First-principles data

DFT-HSE06 run on Mg2FeH4 in Cmcm, no. 63 finished: computed Eg (direct) = 2.43 eV
derived from a Pourbaix diagram (r2SCAN+U, with tabulated energies of ions and oxides) run on MnTaO4 in P2/c, no. 13 finished: worst-case Pourbaix instability ΔG_pbx normalised per manganese atom (pH = 0, E = 1.23 to 1.8 V) = 1.47 eV
r2SCAN+U run on MgFe2O4 in Fd-3m finished: computed Eg (direct) = 1.99 eV
a learned potential, on a structure that the potential relaxed and DFT didn't run on CsC8P in C2/m, no. 12 finished: volume after relaxation with a machine-learning interatomic potential instead of DFT = 14.25 Å³ per atom, MLIP formation energy (MLIP-relaxed structure, no DFT relaxation) = -0.022 eV atom⁻¹, ML-potential decomposition energy (negative if stable, structure relaxed by the potential and not by DFT) = 92 meV/atom
DFT-r2SCAN run on ThMnAl in P4/nmm, no. 129 finished: calculated density = 7.71 g/cm3, energy above the lowest-energy combination of other phases = 61 meV/atom, atomization energy per atom = 4.49 eV atom⁻¹, density of states at the Fermi energy = 0.55 per eV per atom
r2SCAN+D4 run on HgSi2H6 in Pnnm, no. 58 finished: mean atomic volume = 14.2 Å³ per atom
DFT-r2SCAN run on NaLaCuTe4 in P4/nmm finished: calculated density = 6.08 g/cm3, energy above the lowest-energy combination of other phases = 13 meV/atom, atomization energy per atom = 3.54 eV atom⁻¹, density of states at the Fermi energy = 0.37 per eV per atom
the free ion's multiplets run on La5Sm3Mg2Cu2 in F-43m, no. 216 finished: free-ion μ_eff of the f ion at 300 K = 1.6 μB
DFT-r2SCAN run on GdRuC2 in Cmcm, no. 63 finished: enthalpy of formation = -0.27 eV atom⁻¹
r2SCAN+D4 run on Bi3Al2Te3Br6Cl3 in Cm, no. 8, spin-paired calculation finished: computed Eg (direct) = 1.97 eV
DFT-PBEsol run on Zr2TiCu3 in P63/mmc, no. 194 finished: calculated density = 7.53 g/cm3, density of states at the Fermi energy = 1.04 per eV per atom
r2SCAN+U run on BiMnO(AsO4) in C2/c, no. 15 finished: enthalpy of formation = -1.64 eV atom⁻¹
DFT-r2SCAN run on B2 NiGa finished: modulus of rigidity (G) = 50 GPa, Young's modulus E = 138 GPa
DFT-r2SCAN run on LiMn2AgAs2 in P4222, no. 93 finished: net spin moment = 0.00 μ_B/atom
DFT-r2SCAN run on W2BeB2 in Immm, no. 71 finished: mean atomic volume = 9.8 Å³ per atom
optB86b-vdW run on TlLaF6 in P4/mmm finished: mean atomic volume = 11.6 Å³ per atom
DFT-PBE run on TiNbSi in P-62m, no. 189 finished: calculated density = 5.85 g/cm3, energy above the lowest-energy combination of other phases = -21 meV/atom, atomization energy per atom = 6.29 eV atom⁻¹, density of states at the Fermi energy = 0.69 per eV per atom
DFT-PBE run on Mn3Si in Pm-3n finished: maximum local magnetic moment = 1.23 μB, volume magnetization μ0M = 0.00 T, magnitude of the spin polarisation of the Fermi-level density of states = 0.0 %, magnetic energy difference ΔE = E_other − EFM (lowest-energy other order) = -17 meV per magnetic atom; vs measured: Mn3Si (Fm-3m): ordered moment = 0.19 μB (single crystal, for Mn, single-crystal neutron diffraction)
DFT-r2SCAN run on Gd2MgAu2 in P4/mbm, no. 127 finished: calculated density = 10.03 g/cm3, energy above the lowest-energy combination of other phases = 17 meV/atom, atomization energy per atom = 4.07 eV atom⁻¹, density of states at the Fermi energy = 0.74 per eV per atom
RPBE run on NaLi2AlF6 in Pc, no. 7, compare: mixture finished: V_RPBE = 12.65 Å³ per atom, RPBE formation energy = -3.059 eV atom⁻¹
DFT-PBE run on CoSnF6 in R-3, no. 148 finished: maximum local magnetic moment = 2.57 μB, volume magnetization μ0M = 0.00 T, magnetic energy difference ΔE = E_other − EFM (lowest-energy other order) = -4 meV per magnetic atom
DFT-r2SCAN run on SrFeO2F in Ima2, no. 46 finished: mean atomic volume = 12.4 Å³ per atom
DFT-PBE run on BaNdV2O6 in Fm-3m, no. 225 (remark: 4f moments left out) finished: net spin moment = 0.00 μ_B/atom
DFT-r2SCAN run on HfFe4As2 in P42/mnm, no. 136 finished: net spin moment = 1.38 μ_B/atom